How well do first-principles methods describe Tl2AgTaS4 (P21/c)?

Volume. Calculations give 25.93 Å³/atom with r²SCAN+rVV10. In the lab it is 25.83 Å³/atom (diffraction).